Computed values

formula	observed	functional	volume [A^3/atom]
fcc metallic silver	volume = 17.06 Å³/atom (diffraction)	r²SCAN	17.3